Computed values

1. CrB-type CaSi (space group Cmcm), -1% uniaxial strain along [100]: PBEsol resistivity at 300 K 30.0 μΩ cm [observed: unstrained CaSi (CrB type, Cmcm): resistivity = 61.8 μΩ cm (300 K, four-point van der Pauw)]
2. Sr2AgAuCo2Si4 (space group C222): HSEsol computed band gap 0.00 eV